Calculated properties

[rVV10] S2 Se4 Sn2 Zr1 (P3m1, no. 156): Hill shear modulus = 19.57 GPa, E_VRH = 49.65 GPa, elastic stiffness coefficient c11 = 103.7 GPa, elastic stiffness coefficient c12 = 28.78 GPa, elastic stiffness coefficient c13 = 16.23 GPa
[DFT (r2SCAN)] Mn1 Nb5 (Cmmm, no. 65): lowest zone-centre optic mode frequency (negative when imaginary) = 130.8 1/cm
[DFT (PBEsol)] Mg2Al3GaO8 (Cm): low-frequency dielectric constant = 17
[DFT (r2SCAN)] monoclinic BaBiO3 (C2/m, no. 12): lowest zone-centre optic mode frequency (negative when imaginary) = 52.12 1/cm
[PET-OMat-S (machine-learned potential)] Ca1 Ge1 P1 Ru2 (I4mm, no. 107): lowest zone-centre optic mode frequency (negative when imaginary) = 145.6 1/cm
[vdW-DF-cx] S1 Sc2 Se2 (Immm, no. 71): theoretical minimum direct band gap = 0.989 eV
[WC] Ag1 Cu1 In1 (I4mm, no. 107), -3% biaxial strain in the (100) plane: cell volume per atom = 17 Å^3/atom
[DFT (r2SCAN)] Ag2 Ge1 Mg1 S4 (P-42m, no. 111) (remark: doubtful: two programs disagree under PBEsol): hole conductivity effective mass (directional harmonic mean) = 1.455 m_e
[DFT (r2SCAN)] Ge5 S1 Se3 Te1 (R3m, no. 160), +0.5% biaxial strain in the (0001) plane: cell volume per atom = 24 Å^3/atom
[r²SCAN+SOC] As1 La2 Pt2 Sb1 (C2/m, no. 12): density of states N(E) averaged over approximately EF ± 0.4 eV = 0.334 states/eV per atom
[SCAN0] Cd2 S5 Se1 Zn4 (R3m, no. 160): theoretical minimum direct band gap = 3.286 eV
[r²SCAN+rVV10] Mn1 N1 Ni2 Sn1 (P4/mmm, no. 123) (remark: doubtful: the cell and its end members may not have kept one structure): energy relative to the composition-weighted average of Mn3SnN and Ni3SnN in their Pm-3m forms = -63.21 meV/atom
[rev-vdW-DF2] Al3 As1 Bi3 In1 (Amm2, no. 38), on the lattice of InAl3AsSb3: lowest zone-centre optic mode frequency (negative when imaginary) = 25.57 1/cm
[mBEEF] Ba3 O1 S2 (P-3m1, no. 164), +0.8% uniaxial strain along [1-100]: energy relative to the unstrained structure = 0.143 meV/atom, longitudinal stress in uniaxial tension (+) or compression (−) = 0.275 GPa
[DFT (r2SCAN)] stannite Cu2CdSiTe4 (I-42m), -1% uniaxial strain along [100]: cell volume per atom = 28 Å^3/atom
[DFT (PBEsol)] In2 S3 (R-3c, no. 167) (remark: without LO-TO splitting): ω_max(Γ) = 334 1/cm [measured: In2 S3 (tetragonal defect spinel, I41/amd): highest zone-centre phonon 367 cm⁻¹ (Raman scattering)]
[DFT (PBEsol)] As4 Cu1 Ta2 (P-4m2, no. 115): elastic stiffness coefficient c33 = 157.0 GPa, elastic stiffness coefficient c44 = 34.52 GPa, ν (Hill average) = 0.366, vL (polycrystal) = 4.261 km s⁻¹, polycrystalline transverse sound velocity = 1.957 km s⁻¹, Debye temperature from elastic constants = 255.4 K
[DFT (PBEsol)] LiK2BiBr6 (R-3), on the lattice of LiK2BiCl6 (remark: without LO-TO splitting): ω_max(Γ) = 317 1/cm
[hybrid DFT (HSE06)] ordered In0.5Al1.5O3 (Cm, no. 8): theoretical bandgap = 5.1 eV
[DFT (LDA)] In3 Sb1 Se2 (I4/mmm, no. 139): cell volume per atom = 25 Å^3/atom
[r²SCAN+D3(BJ)+SOC] Al4 N1 Sb3 (Cm, no. 8): density of states N(E) averaged over approximately EF ± 0.4 eV = 0.181 states/eV per atom
[r²SCAN+D3(BJ)] Al3 Rh1 S6 (R-3, no. 148): low-frequency dielectric constant = 15
[HSE06+D3(BJ)] Hf3 S1 Se2 Te3 (P3m1, no. 156): cell volume per atom = 25 Å^3/atom
[HSE12s] MgSc2In (Pmmm): density of states N(E) averaged over approximately EF ± 0.2 eV = 0.540 states/eV per atom, Hill shear modulus = 44.93 GPa, E_VRH = 108.4 GPa, ν (Hill average) = 0.206, vL (polycrystal) = 5.400 km s⁻¹, polycrystalline transverse sound velocity = 3.285 km s⁻¹
[DFT (LDA)] ordered Sn0.5Ge0.5Te2 (P-42c, no. 112): cell volume per atom = 33 Å^3/atom
[DFT (PBEsol)] Al4 Co4 Ge3 Si1 (I4mm, no. 107): energy relative to the composition-weighted average of CoAlGe and CoAlSi in their P4/nmm forms = 2.915 meV/atom, ν (Hill average) = 0.279, vL (polycrystal) = 6.275 km s⁻¹, polycrystalline transverse sound velocity = 3.474 km s⁻¹, Debye temperature from elastic constants = 482.1 K
[DFT (r2SCAN)] Ag2 P4 Sn2 Sr3 (P-3m1, no. 164), on the lattice of Sr3Ag2Zn2P4: theoretical bandgap = 0.0 eV
[r²SCAN+rVV10+SOC] CdMg6S7 (R3m) (remark: doubtful: it includes the strain energy of another functional's geometry): formation energy per atom = -1.6 eV per atom
[DFT (PBEsol)] Ga1 Ge1 Si2 (R3m, no. 160): formation energy per atom = 0.3 eV per atom
[HISS] ordered Hf1.5Zr0.5N (Amm2, no. 38): cell volume per atom = 15 Å^3/atom
[PET-OMat-S (machine-learned potential)] Al1 Fe1 H6 (R-3, no. 148): elastic stiffness coefficient c44 = 53.67 GPa, ν (Hill average) = 0.088, vL (polycrystal) = 5.978 km s⁻¹, polycrystalline transverse sound velocity = 4.018 km s⁻¹, Debye temperature from elastic constants = 680.6 K
[DFT (r2SCAN)] As1 F5 O1 Rb2 (I4mm, no. 107), -0.5% biaxial strain in the (110) plane: theoretical minimum direct band gap = 4.233 eV